compound  space group  system  method  remark  result  lab value
SrAuCuGe2  I-4m2  +2.25% biaxial strain in the (001) plane  PET-OMat-S (machine-learned potential)  without LO-TO splitting  ω<sub>max</sub>(Γ) 201 cm⁻¹  -
M-type yttrium tantalate  -  +3% uniaxial strain along [100], other dimensions held  HSE06  -  computed lowest direct bandgap 5.938 eV; strain energy E<sub>s</sub> 9.240 meV per atom; uniaxial stress (tension positive) 7.572 GPa  unstrained YTaO4 (C2/c): band gap = 5.0 eV (transmittance)
GaAgGeSeS3  #1  -  r²SCAN+D3(BJ)-ATM  -  direction-averaged optical dielectric constant 6.063; isotropically averaged refractive index n(λ → ∞) 2.462  -
InAl<sub>3</sub>P<sub>3</sub>Sb  P3m1  -  r2SCAN  -  atomic volume 23.9 Å³/atom  -
In<sub>5</sub>Al<sub>2</sub>P<sub>7</sub>  R3m  -  GFN1-xTB (tight binding)  -  atomic volume 24.9 Å³/atom  -
SrZn<sub>2</sub>P<sub>2</sub>  I4/mmm  -  PET-OMat-S (machine-learned potential)  -  atomic volume 20.3 Å³/atom  -
Sn<sub>2</sub>PtS<sub>3</sub>Se<sub>3</sub>  P3m1  +1.2% uniaxial strain along [0001]  HISS  -  computed energy band gap 1.16 eV  -
ZnCd<sub>2</sub>HgS<sub>3</sub>Se  Pm  -  PBEsol  -  directionally averaged hole effective mass (harmonic mean) 0.161 m0; Voigt–Reuss–Hill shear modulus 19.18 GPa; Young's modulus (Voigt–Reuss–Hill average) 52.08 GPa; maximum phonon frequency at Γ (simulation cell) 294.0 cm⁻¹; ΔH<sub>mix</sub> relative to Cd<sub>3</sub>HgS<sub>3</sub>Se (Amm2) and Zn<sub>3</sub>HgS<sub>3</sub>Se (Amm2) 14.66 meV per atom; ν<sub>H</sub> 0.358  -